Computed values

According to PET-OMat-S (machine-learned potential), TmVO₄ [I4₁/amd, No. 141] (+2% uniaxial strain along [110], other dimensions held) has a strain energy E_s of 2.740 meV per atom and an axial stress under uniaxial loading (tensile positive) of 3.205 GPa.
At the DFT-LDA level, RbGeI3 [P21/m] (remark: doubtful: it includes the strain energy of another functional's geometry) shows a formation enthalpy of -1.02 eV/atom.
When InP (F-43m) is measured, the highest zone-centre phonon is 308.2 cm⁻¹ (zincblende, 4.2 K, quoted from earlier work). According to GFN1-xTB (tight binding), cubic InP [F-43m, No. 216] (remark: without LO-TO splitting) has a maximum zone-center phonon frequency (no LO-TO splitting) of 333 cm⁻¹.
According to MACE-MPA-0+D3(BJ) (machine-learned potential), Zn₄OSe₃ [R3m, No. 160] has a formation enthalpy of -0.77 eV/atom.
According to DFT (PBEsol), Hg4S2SeTe [P3m1] (P3m1 order with 30% unlike pairs) has an average volume per atom of 28.6 Å³/atom.
According to DFT (PBEsol), Ga3P2As [Cm] (Cm order) has an average volume per atom of 20.9 Å³/atom.
According to DFT-LDA, KScHf₂O₆ [Amm2, No. 38] (at 15 GPa) has a computed min. direct gap of 3.736 eV.
Measurements on Th2Cu (I4/mcm) find a = 7.28 Å (CuAl2 type (C16), X-ray powder diffraction). At the r2SCAN meta-GGA level, Th2Cu [I4/mcm] shows a crystal density of 11.47 g/cc, a ⟨d_NN⟩ of 3.015 angstrom, a unit-cell parameter a of 7.316 angstrom, a c of 5.710 angstrom and a mean Cu-site bond distance (CN = 10) of 3.047 angstrom.
According to DFT (PBE), ZrSi₂O₆ [C222, No. 21] has a formation enthalpy of -2.95 eV/atom.
At the DFT (PBE) level, Fe₆ZnSi [P2/m, No. 10] (-0.8% uniaxial strain along [100]) shows a unit-cell parameter a of 2.498 angstrom, a b-axis lattice constant of 7.762 angstrom, a c of 4.973 angstrom, a crystal density of 7.580 g/cc, a ⟨d_NN⟩ of 2.440 angstrom and a min. Zn–1NN distance of 2.470 angstrom.
At the r2SCAN meta-GGA level, NbWSe₄ [C2/m, No. 12] shows a computed E_gap of 0.00 eV.
According to r2SCAN meta-GGA, TiCrSb2 [P-3m1] (remark: doubtful: it includes the strain energy of another functional's geometry) has a formation enthalpy of -0.32 eV/atom.
At the SCAN level, Si₃N₂O₃ [Cmc2₁, No. 36] shows an electron effective mass of 0.58 m₀.
According to PET-OMAD-S (machine-learned potential), Ir₂GaBi [P-6m2, No. 187] has an average volume per atom of 18.7 Å³/atom.
According to PBE+U, Li₂TmNiO₄ [P3₁21, No. 152] has an average volume per atom of 11.6 Å³/atom.
In experiments on unstrained CaBr2 (Pnnm), the volume is 32.74 Å³/atom (diffraction). According to vdW-DF-cx, orthorhombic CaBr₂ (-1.2% biaxial strain in the (100) plane) has an average volume per atom of 31.9 Å³/atom.
According to DFT (PBEsol), a sheet of WMoS4 (on the lattice of WMoSe4) has a lowest zone-center optical phonon frequency (negative if imaginary) of 133.1 cm⁻¹.
At the SevenNet-l3i5 (machine-learned potential) level, BaPbZrNbO₆ [F-43m, No. 216] shows a lowest zone-center optical phonon frequency (negative if imaginary) of -49.36 cm⁻¹.
At the DFT (PBE) level, PbSrRu₂O₆ [Imm2, No. 44] shows a DOS within ~0.2 eV of E_F of 0.469 states/eV per atom, a spin polarization near the Fermi level of -36.33 % and a largest single-site spin moment (m_max) of 1.292 Bohr magnetons.
At the DFT (PBE) level, HfNiGe [F-43m, No. 216] (+1% biaxial strain in the (001) plane) shows a lowest zone-center optical phonon frequency (negative if imaginary) of 182.1 cm⁻¹.
As measured, unstrained BaTiO3 (Pm-3m) has a band gap of 3.41 eV (thermal gap from high-temperature equilibrium conductivity (above 600 C), conductivity minimum vs PO2). According to DFT (PBE), cubic BaTiO₃ (-3% uniaxial strain along [111]) has a computed min. direct gap of 1.705 eV.
According to PET-MAD-S 1.6 (machine-learned potential), NiWNb₂Mo₄ [P4/mmm, No. 123] (+0.5% biaxial strain in the (001) plane) has an average volume per atom of 15.8 Å³/atom.
Experimentally, Gd2Pt2O7 (Fd-3m) has a = 10.263 Å (300 K, powder XRD). According to PBE+U, Gd2Pt2O7 [Fd-3m] has a unit-cell parameter a of 10.37 angstrom.
According to DFT (PBE), SnPb5Si2 [P3m1] (at 3 GPa) has a DOS within ~0.2 eV of E_F of 0.240 states/eV per atom.